Computed values

Crystal  Symmetry  Case  Theory  Remark  Calculated band gap [eV]  measured
orthorhombic TeO₂  Fdd2  uniaxial strain ∥ [010]: +2%  r2SCAN  -  3.54  unstrained TeO2 (P41212): band gap 3.58 eV (powder, 295 K, diffuse reflectance)
H3OI  R3m  -  LDA  doubtful: it relaxed to a cell whose proportions differ from the given one's by over 8%  6.22  -
cubic CdCaRb₂F₆  Fm3̄m  -  HSE06  -  7.18  -
orthorhombic Ca₃BaO₄  Cmmm  -  HSE06  -  4.33  -
tetragonal Zn₂Lu₂AsSbO₂  P4mm  -  r2SCAN+rVV10  -  0.74  -
monoclinic Sr₄GeTeI₂  P2/m  uniaxial strain ∥ [100]: +1.5%  HSE06  -  0.71  -
tetragonal NbHf₂CN₂  I4mm  -  HSE06  -  0.00  -
cubic FeBaO₃  -  under 1.5 GPa  sX-LDA  -  0.00  -
orthorhombic Al₃RuTaTi  Amm2  -  HSE06  -  0.00  -
HfV2S3Se3  P3m1  on the lattice of HfSn2S3Se3  rVV10  -  0.00  -
orthorhombic Pt₂SeS  Fmmm  -  HISS  -  2.00  -
monoclinic In₅GaAs₂Bi₄  C2  -  vdW-DF2  -  0.00  -
monoclinic Al₂Fe₂La₂C  C2/m  +0.8% (001) biaxial strain  LDA  -  0.00  -
triclinic Bi₂K₂O₅  P1  -  DD-RSH-CAM  -  4.56  -
orthorhombic Al₂GaInP₄  Amm2  +0.5% (001) biaxial strain  r2SCAN  -  1.74  -
Mo2Ru3Ni  P3m1  +0.75% shear strain between [11-20] and [1-100]  r2SCAN  -  0.00  -
ZnHfN2  I-42d  +0.8% biaxial strain in the (001) plane  PBEsol  -  2.09  -
hexagonal CaNaP  P6̄2m  -  LDA  -  1.26  -
tetragonal PtAg₂SrGe  I4mm  -  HSE06  -  0.00  -
rhombohedral GaIn₃Se₂S₂  R3m  under 4.5 GPa  TASK  -  1.87  -
trigonal PtSn₂Se₆  P3̄1m  -  DD-RSH-CAM  -  1.52  -
hexagonal Mn₂CuAgO₄  P6̄m2  -  optB88-vdW  not the ground state  0.00  -
Mg2Ti3Ag  P4/mmm  -  vdW-DF2  -  0.00  -
tetragonal Ga₃ZnY₄  P4/mmm  -  HISS  -  0.00  -